ZrVWC2 in R3m | PET-OMAD-S (machine-learned potential) (remark: without LO-TO splitting) | highest phonon wavenumber at q = 0 (without LO–TO splitting): 674 cm-1
trigonal ordered CdS0.875Se0.125 in P3m1, ε_[1-100] = +1.5%, uniaxial | DFT-LDA | strain energy: 0.882 meV atom⁻¹ | longitudinal stress in uniaxial tension (+) or compression (−): 0.774 GPa
rhombohedral SrCaNCl in R3m, +3.6% (0001) biaxial strain | GGA-PBE | lowest optical-branch frequency at the BZ center (negative for an imaginary mode): 99.71 cm-1 | average high-frequency dielectric constant: 4.658
ideal β-cristobalite GeO2 in Fd-3m | revPBE | atomic volume: 22.1 Å^3/atom [lab value: GeO2 (P42/mnm): volume 9.26 Å³/atom (diffraction)]
Au in Fm-3m | RPBE | density of states N(E) averaged over approximately EF ± 0.2 eV: 0.290 states/eV per atom | ⟨vF⟩: 13.54 10⁵ m/s | polycrystalline shear modulus in the Voigt-Reuss-Hill approximation: 20.74 GPa | aggregate Young's modulus Y (VRH): 58.88 GPa | elastic stiffness constant C11: 134.8 GPa | elastic stiffness constant C12: 114.6 GPa [lab value: shear modulus 29 GPa, Young's modulus 78.5 GPa (300 K), C11 186 GPa (fcc), C12 157 GPa (fcc, single crystal, 298 K)]
rhombohedral ordered Hg0.5Zn0.5Te in R3m | PET-OMat-S+D3(BJ) (machine-learned potential) | atomic volume: 31.6 Å^3/atom
monoclinic ordered W0.5Mo0.5N in Cm | PET-MAD-S 1.6 (machine-learned potential) | atomic volume: 10.1 Å^3/atom
trigonal AlBN2 in P-3m1, under 4.5 GPa pressure | PBE+D3(BJ) | (V − V0)/V0: -11.10 %
hexagonal BeLa2Sb2Te in P-6m2, under 1.5 GPa pressure | GGA-PBE | directionally averaged hole effective mass (harmonic mean): 0.436 m0
BiSbSeTe2, sheet | SCAN | ionisation energy: 5.34 eV
orthorhombic TiVSi4 in F222, +2% biaxial (100) strain at constant perpendicular cell length | AM05 | density of states N(E) averaged over approximately EF ± 0.2 eV: 0.369 states/eV per atom
monoclinic YSc2GaN4 in C2/m | GGA-PBE | calculated band gap Eg: 0.57 eV
rhombohedral AsGaSe2Te in R3m | r2SCAN+D3(BJ) | E_form: -0.29 eV/atom
C14 ScOs2, ε_[1-100] = +1.5%, uniaxial | r²SCAN (remark: doubtful: the k-mesh, or the interpolation on it, may be too coarse) | a: 5.219 Å | c: 8.531 Å [lab value: unstrained ScOs2 (hexagonal Laves C14, MgZn2-type, P63/mmc): a = 5.179, c = 8.484 Å (300 K, powder XRD)]
rhombohedral ordered Ga0.5Al0.5 in R-3m, -3% (10-10) biaxial strain | DFT-LDA | density of states N(E) averaged over approximately EF ± 0.2 eV: 0.359 states/eV per atom | direction-averaged in-plane stress σip (positive for tension): -1.079 GPa
hexagonal Zr4Al3 in P6/mmm, +1.2% (0001) biaxial strain | LAK | calculated band gap Eg: 0.00 eV [lab value: unstrained Zr4Al3 (P6/mmm): band gap 0 eV (metallic, no gap)]